Simulation summary

Calculations on SiSn (Pm-3m) with MACE-MPA-0 (machine-learned potential) yield a formation energy of 0.46 eV/atom.

With PBEsol, we obtain for NiGe (Pm-3m) a volume of 12.6 Å³/atom. In experiments on NiGe (Pnma), the volume is 13.40 Å³/atom (diffraction).